Computed values

Formula & Symmetry & System & lab value & Theory & Cell volume per atom [Å³/atom] \\
\hline
La1 O7 Si2 Y1 & C2 & - & - & MACE-MPA-0 (machine-learned potential) & 14.1 \\
C1 N1 Ti2 & R$\bar{3}$m & +1.2% axial strain in the [1$\bar{1}$00] direction & - & GFN1-xTB (tight binding) & 9.6 \\
Cd4 Pb1 Se5 & Imm2 & (010) biaxial strain, ε = -0.75% & - & PET-OMAD-S (machine-learned potential) & 29.8 \\
Ta$_{2}$O$_{5}$ (tantalum pentoxide) & I4/mmm & at 1.5 GPa & Ta2O5 (Pmmm) at ambient pressure: volume = 12.73 Å³/atom (diffraction) & PET-OMAD-S (machine-learned potential) & 18.6 \\
WC-type tantalum nitride & - & - & volume = 10.78 Å³/atom (diffraction) & BLYP & 11.3 \\
Sn$_{4}$P$_{3}$ (tetratin triphosphide) & R$\bar{3}$m & - & - & PBE & 23.9 \\
Al6 As3 P2 Sb1 & Cm & - & - & r²SCAN & 23.0 \\
ordered ZnS$_{0.5}$Se$_{0.5}$ & Ima2 & - & - & PET-MAD-S 1.6 (machine-learned potential) & 21.1 \\
B11 ZrAg & - & (100) biaxial strain, ε = -1.5% & unstrained ZrAg (P4/nmm): volume = 19.85 Å³/atom (diffraction) & PET-OMAD-S (machine-learned potential) & 19.2 \\
GaAlAsSb & Pmm2 & - & - & PET-MAD-S 1.6 (machine-learned potential) & 25.9 \\
Ag5 O6 Pb1 Sn1 & P312 & - & - & PBE & 15.3 \\
Ga3 In1 S2 Se2 & P3m1 & +3% axial strain in the [1$\bar{1}$00] direction & - & MACE-MPA-0+D3(BJ) (machine-learned potential) & 25.1 \\
wurtzite MgO & P63mc & - & MgO (Fm-3m): volume = 9.31 Å³/atom (296 K, diffraction) & SevenNet-0 (machine-learned potential) & 12.2 \\
IrNiCuAl3 & Cmcm & - & - & LDA & 12.7 \\
I1 Mg1 S2 Sc1 & I$\bar{4}$m2 & - & - & r²SCAN & 26.9 \\
Ni1 O6 Pr2 Ti1 & Fm$\bar{3}$m & - & - & MACE-MPA-0 (machine-learned potential) & 12.1 \\
ordered Ta$_{0.5}$Nb$_{0.5}$C & P4/mmm & - & - & PBEsol & 11.0 \\
Pt1 S4 Sn1 & P$\bar{3}$m1 & (0001) biaxial strain, ε = +2% & - & r²SCAN+rVV10 & 21.2 \\
ordered InP$_{0.5}$As$_{0.5}$ & I$\bar{4}$2d & +1% axial strain in the [001] direction & - & LDA & 26.3 \\
zinc-blende AlP & F-43m & - & - & LDA & 20.0 \\
NbP (niobium phosphide) & P$\bar{6}$m2 & - & - & PBEsol & 15.6 \\
CsCl-type potassium bromide & - & - & KBr (Fm-3m): volume = 35.69 Å³/atom (diffraction) & PET-MAD-S 1.6 (machine-learned potential) & 31.6 \\
Be3 Mg1 O4 & I$\bar{4}$2m & (100) biaxial strain, ε = -0.5% & - & r²SCAN & 7.9 \\
AgPtCu2Al8 & C222 & - & - & MACE-MPA-0 (machine-learned potential) & 16.0 \\